DFT results

Within rVV10, hexagonal FeNbS4 (space group P-6m2) is found to have an E_form of -0.75 eV per atom.

trigonal TaWMo3As5 (space group P3m1) was studied in LDA, where its E_form equals -0.29 eV per atom.

Within vdW-DF-cx, monoclinic ordered SrI0.25Cl1.75 (space group Pm) is found to have an E_form of -2.76 eV per atom.

trigonal TiTaNbC3 (space group P-3m1) (33% unlike-species pairs, P-3m1 ordering) was studied in SCAN (remark: doubtful: it includes the strain energy of another functional's geometry), where its E_form equals -0.80 eV per atom.

Within MACE-MPA-0 (machine-learned potential), tetragonal PbTi2SiO6 (space group P4mm) is found to have an E_form of -2.42 eV per atom.

Within PBE, Sn3Ge2Pb (space group P3m1) is found to have an E_form of 0.16 eV per atom.

Within PBE, hexagonal TmNiP (space group P63/mmc) is found to have an E_form of -1.23 eV per atom.

tetragonal Mg3Cu2P2S (space group P4/mmm) was studied in AM05, where its E_form equals -0.55 eV per atom.

Na2Be2AsSb (space group P-6m2) was studied in LDA, where its E_form equals -0.23 eV per atom.

trigonal NdAuPb (space group P-3m1) was studied in PBEsol, where its E_form equals -0.55 eV per atom.

Within PBE, hexagonal Dy9Cr4B (space group P63/mmc) is found to have an E_form of 0.20 eV per atom.

Within PBEsol, cubic ZrMoCo4 (space group F-43m) is found to have an E_form of -0.13 eV per atom.

orthorhombic W2CrO9 (space group Cmmm) was studied in PBEsol (remark: doubtful: it includes the strain energy of another functional's geometry), where its E_form equals -1.94 eV per atom.

cubic V6Al16Pb7 (space group Fm-3m) was studied in PBE, where its E_form equals 0.39 eV per atom.

Within SevenNet-l3i5 (machine-learned potential), rhombohedral CuScO2 (space group R3m) is found to have an E_form of -2.05 eV per atom.

TaSi3C2Ge2 (space group P3m1) was studied in rev-vdW-DF2, where its E_form equals 0.18 eV per atom.

trigonal ZrSiC2 (space group P3m1) was studied in LDA (remark: doubtful: it includes the strain energy of another functional's geometry), where its E_form equals -0.04 eV per atom.

Within vdW-DF-C09, rhombohedral Y2Sc3N5 (space group R-3m) is found to have an E_form of -2.33 eV per atom.

hexagonal HfC (space group P63mc) was studied in PBEsol, where its E_form equals -0.32 eV per atom. In experiments on HfC (Fm-3m), the formation enthalpy is -226 kJ/mol (298 K).

Within PBE, cubic KP2 (space group Fd-3m) (remark: doubtful) is found to have an E_form of 0.13 eV per atom.

trigonal Hf3V2S10 (space group P-3m1) was studied in LDA (remark: doubtful: it includes the strain energy of another functional's geometry), where its E_form equals -1.54 eV per atom.

Mg4Sb2BrCl (space group P2/m) was studied in r2SCAN (remark: doubtful: it includes the strain energy of another functional's geometry), where its E_form equals -0.96 eV per atom.

Ga5P3As2 (space group R3m) was studied in PBEsol, where its E_form equals -0.36 eV per atom.

Within PBEsol, a freestanding sheet of ordered GeS0.5Se1.5 is found to have an E_form of -0.16 eV per atom.

trigonal Ti3Se4Te2 (space group P-3m1) was studied in PBEsol (remark: doubtful: it includes the strain energy of another functional's geometry), where its E_form equals -0.99 eV per atom.

Within PBE, L11 CoPt (space group R-3m) is found to have an E_form of -0.03 eV per atom. Experiment gives CoPt (P4/mmm) a formation enthalpy of -25 kJ/mol (thermochemical compilation).

Within PBEsol, orthorhombic ScZrGa2 (space group Pmmm) is found to have an E_form of -0.59 eV per atom.

Within RPBE, tetragonal HfTeF2 (space group P4/mmm) is found to have an E_form of -2.44 eV per atom.

Within PBE, orthorhombic CaNi2O4 (space group Cmcm) is found to have an E_form of -1.38 eV per atom.

Within PBE, orthorhombic CuZnS2 (space group Pmc21) is found to have an E_form of -0.45 eV per atom.

rhombohedral MnZnTe2 (space group R3m) was studied in PBEsol (remark: not the ground state), where its E_form equals -0.13 eV per atom.

Within r2SCAN, cubic LaLuAl2O6 (space group Fm-3m) is found to have an E_form of -3.56 eV per atom.